MS-B86bl gives monoclinic yttrium oxide (#12) ((010)-plane biaxial strain: +4.5%) a theoretical minimum direct energy gap of 4.438 eV. As measured, unstrained Y2O3 (Ia-3) has a band gap of 5.6 eV (approximate value). WC gives NiAs-type zirconium monotelluride (remark: doubtful: it includes the strain energy of another functional's geometry) an energy difference ΔE with respect to the P-6m2 phase of 54.19 meV/atom. DFT (PBEsol) predicts that rhombohedral La3PtPd8 (#166) has a formation energy from the elements of -0.76 eV/atom. r2SCAN meta-GGA gives wolframite-type indium tantalate ((010)-plane biaxial strain: +1%) a mean atomic volume of 12.3 Å³ per atom. As measured, unstrained InTaO4 (P2/c) has a volume of 11.98 Å³/atom (diffraction). r²SCAN+SOC predicts that orthorhombic CaZrN2 (#74) (remark: doubtful: it includes the strain energy of another functional's geometry) has a formation energy from the elements of -1.63 eV/atom. PBEsol+SOC gives PdNi (Cmcm) (spins alternating (001) planes) a DOS within ~0.4 eV of EF of 2.181 states/eV per atom, a largest single-site spin moment (m_max) of 0.485 μ_B and a maximum absolute local orbital moment of 0.069 μ_B. HSE06 hybrid DFT gives monoclinic FeAsO4 (ferric arsenate) (#5) a theoretical energy gap of 4.41 eV. HSE06 hybrid DFT gives tetragonal MoCo4Al5 (#123) ((001)-plane biaxial strain: +1.2%) a theoretical energy gap of 0.00 eV.